Calculations on trigonal Ge2 Lu2 O5 [P-3m1, #164] with r²SCAN+rVV10 yield a V/N of 13.9 A^3/atom.
Calculations on trigonal AgAlTe2 (silver aluminum telluride) [P3m1, #156] with r²SCAN (remark: doubtful: it includes the strain energy of another functional's geometry) yield an E_f of -0.30 eV/atom.
Calculations on Bi3Te2Se [P3m1] with GFN1-xTB (tight binding) yield an elastic constant C44 of 31.76 GPa.
With GFN1-xTB (tight binding), we obtain for Ga3PAs2 [P3m1] (on the lattice of In3PAs2) a GH of 23.72 GPa, a Young's modulus (Voigt–Reuss–Hill average) of 54.98 GPa, an elastic constant C11 of 59.44 GPa, an elastic constant C12 of 12.44 GPa, an elastic constant C13 of 8.65 GPa and an elastic constant C33 of 63.42 GPa.
With PBE0@PBE, we obtain for Cs2HgO2 [I4/mmm] (+2% biaxial strain in the (001) plane) a calculated minimum direct energy gap of 4.346 eV.
With optB88-vdW, we obtain for hexagonal intermetallic ThHg2 [P6_3/mmc, #194] (remark: doubtful: it includes the strain energy of another functional's geometry) an E_f of -0.27 eV/atom.
With PET-OMat-S (machine-learned potential), we obtain for MgGa2C2 [P-6m2] an E_f of 0.78 eV/atom.
Calculations on rhombohedral WTi4C5 (tungsten titanium carbide) [R-3m, #166] ((0001)-plane biaxial strain: -2.25%) with PET-OMat-S (machine-learned potential) yield a V/N of 9.9 A^3/atom.
Calculations on a sheet of Bi3TiTe6 (bismuth titanium telluride) with GGA-PBEsol yield a mean nearest-neighbor separation of 2.918 angstrom, an out-of-plane distance between the outermost atoms of 7.304 angstrom, an a of 4.194 angstrom, a b-axis lattice constant of 7.480 angstrom and a mean distance d_avg of the 6 nearest atoms from the Ti site of 2.845 angstrom.
In the lab, BaSrTi2O6 (alloy, Pm-3m) shows a smallest direct gap of 3.96 eV (film, optical transmittance). With GW (G0W0@PBE), we obtain for monoclinic BaSrTi2O6 (barium strontium titanium oxide) [Cm, #8] a calculated minimum direct energy gap of 3.909 eV.
With GGA-PBEsol, we obtain for PbCd6HgSe8 [Pm] (+1% biaxial strain in the (001) plane) a calculated minimum direct energy gap of 0.728 eV.
With GGA-PBEsol, we obtain for CuIn3 [Immm] a V/N of 21.8 A^3/atom.
Calculations on hexagonal Ga1 I3 O9 [P6_3, #173] (fixed AlI3O9 cell) with GGA-PBEsol (remark: without LO-TO splitting) yield a top zone-centre optical mode of 788 cm-1.
With SevenNet-l3i5 (machine-learned potential), we obtain for orthorhombic P1 Te4 V1 [Cmmm, #65] (under 0.5 GPa) a V/N of 27.6 A^3/atom.
With rev-vdW-DF2, we obtain for InPO4 [P3121] (+4.5% shear strain between [1-100] and [11-20]) a calculated minimum direct energy gap of 3.197 eV.
With SCAN, we obtain for hcp Ag a DOS within ~0.2 eV of EF of 0.268 states/eV per atom and a mean Fermi speed of 14.06 10⁵ m/s.
With optB88-vdW, we obtain for trigonal Hf1 Pt1 Se3 Te1 [P3m1, #156] (+2% equibiaxial strain in (0001), other strain components zero) (remark: doubtful: so small a gap may close between the k-points) a calculated band gap of 0.07 eV.
Calculations on trigonal Cu2InGaO4 (copper indium gallium oxide) [P-3m1, #164] with WC yield an E_f of -1.19 eV/atom.
Calculations on rhombohedral In6AlSb7 (indium aluminum antimonide) [R3, #146] with BLYP (remark: doubtful: it includes the strain energy of another functional's geometry) yield an E_f of -0.23 eV/atom.
With DFT-LDA, we obtain for orthorhombic B3 P4 Sc1 [Amm2, #38] (fixed AlB3P4 cell) a DOS within ~0.4 eV of EF of 0.192 states/eV per atom.
With GGA-PBE, we obtain for trigonal Al1 As1 In2 P2 [P3m1, #156] an average electron effective mass of 0.06 m_e.
In the lab, SiO2 (P42/mnm) shows an optical gap of 8.75 eV (single crystal, 290 K, optical absorption threshold). With r²SCANh, we obtain for beta-tridymite SiO2 [P63/mmc] a calculated minimum direct energy gap of 6.849 eV.
With rev-vdW-DF2, we obtain for hexagonal Ge1 Se1 [P6_3mc, #186] a ΔE relative to R3m of 164.3 meV/atom.
With PBE+U, we obtain for CsNa7Mn2O6 [C2/m] a V/N of 17.5 A^3/atom.